DFT results

[DFT-r2SCAN] fluorite-type CuAl2, ε_biax = -2% in the (001) plane (remark: without LO-TO splitting): highest zone-center phonon frequency = 317 cm⁻¹
[DFT-PBEsol] TaWGe2Si2 (P4/mmm, tetragonal) (remark: without LO-TO splitting): highest zone-center phonon frequency = 407 cm⁻¹
[PBE+D3(BJ)] Al2NP (R3m, rhombohedral), +1% uniaxial deformation along [11-20], cell otherwise fixed (remark: without LO-TO splitting): highest zone-center phonon frequency = 644 cm⁻¹
[DFT-r2SCAN] Sn2PbSi (P-4m2), on the lattice of Sn2GeSi (remark: without LO-TO splitting): highest zone-center phonon frequency = 376 cm⁻¹
[MACE-MPA-0 (machine-learned potential)] Pd2Pt (I4/mmm, tetragonal), in the unit cell of PtNi2 (remark: without LO-TO splitting): highest zone-center phonon frequency = 308 cm⁻¹
[DFT-PBEsol] MoSSe, freestanding sheet, biaxially strained in plane by +1.2% (remark: without LO-TO splitting): highest zone-center phonon frequency = 434 cm⁻¹
[PBE+U] NiCl2, sheet, +1.2% biaxial strain in its plane (remark: without LO-TO splitting): highest zone-center phonon frequency = 279 cm⁻¹
[DFT-PBEsol] fluorite-type purple gold, +0.5% uniaxial strain parallel to [111] (remark: without LO-TO splitting): highest zone-center phonon frequency = 264 cm⁻¹
[PET-OMAD-S (machine-learned potential)] ZnCdMgS3 (P3m1, trigonal) (remark: without LO-TO splitting): highest zone-center phonon frequency = 367 cm⁻¹
[DFT-PBE] Sc2O2Te (I4/mmm, tetragonal) (remark: without LO-TO splitting): highest zone-center phonon frequency = 543 cm⁻¹
[DFT (LDA)] Si2GeSn (P-4m2, tetragonal), ε_biax = -1% in the (001) plane (remark: without LO-TO splitting): highest zone-center phonon frequency = 387 cm⁻¹
[DFT-PBEsol] lithium gallium oxide (I41/amd, tetragonal) (remark: without LO-TO splitting): highest zone-center phonon frequency = 573 cm⁻¹
[DFT (LDA)] fluorite-type CoSi2 (Fm-3m) (remark: without LO-TO splitting): highest zone-center phonon frequency = 349 cm⁻¹
[MACE-MPA-0 (machine-learned potential)] Pd3In2Au4Sb3 (P3m1, trigonal) (remark: without LO-TO splitting): highest zone-center phonon frequency = 164 cm⁻¹
[DFT (LDA)] Al4P2AsSb (P-42m) (remark: without LO-TO splitting): highest zone-center phonon frequency = 405 cm⁻¹
[PET-MAD-S 1.6 (machine-learned potential)] LaTiAl4 (P6/mmm), +1.5% uniaxial strain along [11-20] (remark: without LO-TO splitting): highest zone-center phonon frequency = 362 cm⁻¹
[DFT-PBEsol] Al2TaTi (Pmmm, orthorhombic) (remark: without LO-TO splitting): highest zone-center phonon frequency = 322 cm⁻¹
[DFT-PBE] Ti2SiGe (P2/m, monoclinic), ε_biax = -1.5% in the (001) plane (remark: without LO-TO splitting): highest zone-center phonon frequency = 345 cm⁻¹
[PET-OMat-S+D3(BJ) (machine-learned potential)] InSbSe3, freestanding sheet (remark: without LO-TO splitting): highest zone-center phonon frequency = 208 cm⁻¹
[DFT-PBE] tetragonal BaO2 (I4/mmm), -2% biaxial strain in the (110) plane (remark: without LO-TO splitting): highest zone-center phonon frequency = 895 cm⁻¹ [experimental value: unstrained BaO2 (I4/mmm): highest zone-centre phonon = 843 cm⁻¹ (powder, Raman)]
[PET-OMAD-S (machine-learned potential)] PbSi5Ge6 (Pmm2) (remark: without LO-TO splitting): highest zone-center phonon frequency = 393 cm⁻¹
[DFT-PBE] GaIn2As3 (I-4m2, tetragonal) (remark: without LO-TO splitting): highest zone-center phonon frequency = 235 cm⁻¹
[DFT (LDA)] SnSi3 (Fmm2), +1.8% shear strain between [100] and [001] (remark: without LO-TO splitting): highest zone-center phonon frequency = 486 cm⁻¹
[MACE-MPA-0 (machine-learned potential)] Al3Pt2Ti (P-3m1, trigonal) (remark: without LO-TO splitting): highest zone-center phonon frequency = 295 cm⁻¹
[PET-OMAD-S (machine-learned potential)] zinc-blende HgSe (F-43m), -0.75% biaxial strain in the (001) plane (remark: without LO-TO splitting): highest zone-center phonon frequency = 128 cm⁻¹ [experimental value: unstrained HgSe (F-43m): highest zone-centre phonon = 132 cm⁻¹ (far-infrared reflectivity)]
[SevenNet-0+D3(BJ) (machine-learned potential)] Zr2HfSiO8 (C2/m, monoclinic) (remark: without LO-TO splitting): highest zone-center phonon frequency = 785 cm⁻¹
[DFT-PBEsol] matlockite-type SrFCl (P4/nmm), -1.5% uniaxial strain along [100] (remark: without LO-TO splitting): highest zone-center phonon frequency = 314 cm⁻¹
[PBE+D3(BJ)] PtNbS4 (P2/m, monoclinic) (remark: without LO-TO splitting): highest zone-center phonon frequency = 336 cm⁻¹
[PET-OMat-S+D3(BJ) (machine-learned potential)] CuKH3 (I4/mcm, tetragonal), +1.2% uniaxial strain parallel to [110] (remark: doubtful: the cells may differ in a second way, such as a distortion that only some of them made, so their differences needn't come from the stated change; without LO-TO splitting): highest zone-center phonon frequency = 1533 cm⁻¹
[DFT-PBEsol] Ru4CSi3 (R3) (remark: without LO-TO splitting): highest zone-center phonon frequency = 562 cm⁻¹
[DFT-r2SCAN] Ni3SO6 (R3, rhombohedral) (remark: not the ground state; without LO-TO splitting): highest zone-center phonon frequency = 707 cm⁻¹
[DFT-PBEsol] alpha-cristobalite germania (remark: without LO-TO splitting): highest zone-center phonon frequency = 908 cm⁻¹ [experimental value: GeO2 (rutile-type, P42/mnm): highest zone-centre phonon = 873 cm⁻¹ (300 K, micro-Raman spectroscopy)]